Computed values

Crystal & Symmetry & System & Method & Remark & Result & experiment \\
\hline
FeCo4 & I4/m & - & HSE06 & - & net moment 2.21 μB per atom & Fe0.2Co0.8 (alloy): saturation moment per atom 1.95 μB \\
CoSbS3 & C2/m, no. 12 & 2D form, 1 layer & HSE06 & - & ionization potential 5.32 eV & - \\
NiN2S2 & C2/m, no. 12 & - & HSE06+D3(BJ) & - & energy of formation -0.22 eV per atom & - \\
Au2Cu2SnBi & I4mm & (100) surface, 6.3 Å film & r²SCAN & doubtful & density of states within about 0.2 eV of the Fermi level 0.321 states/eV per atom & - \\
Nb8Ti & I4/mmm, no. 139 & niobium-site tantalum (next to 6 Nb and 2 Ti), 1 in 24 & GAM & - & substitution energy 0.01 eV & - \\
La2ZnIrO6 & P21/c & (010) surface, 5.7 Å film & vdW-DF-C09 & - & largest spin moment on one atom 0.532 μB & - \\
RhNaSe2 & R-3m, no. 166 & neutral rhodium-on-sodium antisite defect, 28-atom cell, from the pure elements & vdW-DF2 & doubtful: it includes the strain energy of another functional's geometry & defect formation energy 2.64 eV & - \\
ScY2Mg3 & P4/mmm, no. 123 & - & OFR2 & - & density of states within about 0.2 eV of the Fermi level 1.202 states/eV per atom & - \\
Ni4Cu3 & I4/mmm & (100) surface, 6.2 Å film & HSE06 & - & density of states within about 0.2 eV of the Fermi level 0.254 states/eV per atom; spin polarisation near the Fermi level -12.61 %; largest spin moment on one atom 1.104 μB & - \\
Zr4CO & Pnc2, no. 30 & neutral missing zirconium atom (next to 2 C and 1 O), 24-atom cell & r²SCAN & - & mean outward shift of the defect site's first shell of neighbours 0.094 Å; largest shift of a host atom 0.147 Å & - \\
Sn3Pd2Y3(10-10) surface & P-62m, no. 189 & 19.6 Å film & r²SCAN & - & mean distance to the nearest neighbour 2.882 Å; distance between the film's outermost nuclei 17.86 Å; shortest distance between two atoms 2.753 Å & - \\
ordered NaCl0.8Br0.2(110) surface & C2/m, no. 12 & 15.1 Å film & LDA & - & electron affinity 2.49 eV & - \\
niobium diarsenide & C2/m, no. 12 & niobium-site vanadium, 1 in 16 & HSE06 & - & calculated gap between filled and empty levels 0.078 eV & - \\
Ti3NbFe2 & P4/mmm & (110) surface, 8.3 Å film & r²SCAN & - & density of states within about 0.2 eV of the Fermi level 0.900 states/eV per atom & - \\
zirconia & - & film with its surfaces parallel to the (110) planes, about 7 Å thick & PBEsol & - & calculated smallest direct gap 3.238 eV & - \\
TiZr4Hf2Sc & P4/mmm, no. 123 & neutral titanium-on-scandium antisite defect, 32-atom cell, from the pure elements & HSE06 & doubtful: it includes the strain energy of another functional's geometry & defect formation energy 0.11 eV & - \\
Ga2InTeSSe & Cm, no. 8 & - & optB88-vdW & doubtful: it includes the strain energy of another functional's geometry & energy of formation -0.52 eV per atom & - \\
Ca4N2ClI & R-3m & (11-20) surface, 3.7 Å film & HSE06 & - & calculated band gap 1.94 eV & - \\
ordered W1.5Mo0.5Cr(101) surface & P4/mmm, no. 123 & 8.7 Å film & HSE06 & - & work function 4.24 eV & - \\
ZnSr2Sb2 & Cmc21, no. 36 & - & PET-MAD-S 1.6+D3(BJ) (machine-learned potential) & - & shear modulus (Hill average) 23.34 GPa; Young's modulus (Hill average) 57.60 GPa; Poisson's ratio (Hill average) 0.234; longitudinal speed of sound in a polycrystal 3.616 km/s; transverse speed of sound in a polycrystal 2.131 km/s; elastic Debye temperature 223.1 K & ZnSr2Sb2 (P63/mmc): longitudinal speed of sound 3.767 km/s (polycrystal, 295 K, ultrasonic pulse), transverse speed of sound 2.174 km/s (polycrystal, 295 K, ultrasonic pulse), Debye temperature 227 K (polycrystal, from elastic constants, from room-temperature ultrasonic sound velocities) \\
A15 niobium-germanium & Pm-3n, no. 223 & - & LDA & - & density of states within about 0.4 eV of the Fermi level 1.089 states/eV per atom & - \\
GaIn2P2As & Pm, no. 6 & neutral missing indium atom (site 2 of 4), 24-atom cell, from the pure elements & r²SCAN+D4 & - & defect formation energy 4.41 eV & - \\
ZrFeNi2Pd2 & Imm2 & - & LAK & - & net moment 0.64 μB per atom & - \\
ordered Sn0.5Ge0.5Se2 & C2/c, no. 15 & 2D form, 2 layers & HSE12 & - & electron affinity 5.31 eV & - \\
AlGaBaSe4 & P4/nbm, no. 125 & - & r²SCAN & - & bulk modulus 30 GPa & - \\
Ga2In3Mg4(001) surface & C2/m, no. 12 & 8.9 Å film & HSE06 & doubtful: it includes the strain energy of another functional's geometry & surface energy 0.63 J/m² & - \\
SnAu2Ba2As & P-6m2, no. 187 & - & r²SCAN+SOC & - & density of states within about 0.2 eV of the Fermi level 0.510 states/eV per atom & - \\
Ga5InN6(100) surface & C2, no. 5 & 4.9 Å film & PBEsol & - & surface energy 1.89 J/m² & - \\
ordered Sn0.5Ge0.5S0.75Se1.25 & Pm, no. 6 & 2D form, 3 layers & r²SCAN+rVV10 & - & cleavage energy 0.30 J/m² & - \\
Nb5HfB4 & P4/m, no. 83 & - & SCAN & - & density of states within about 0.4 eV of the Fermi level 0.396 states/eV per atom & - \\
Ba2TeS4 & P21/m, no. 11 & - & r²SCAN & - & lattice constant a 7.231 Å; lattice constant b 6.677 Å; lattice constant c 9.053 Å & - \\
Rh5VTi6(010) surface & Cmmm, no. 65 & 12.9 Å film & r²SCAN+SOC & - & work function 4.44 eV & - \\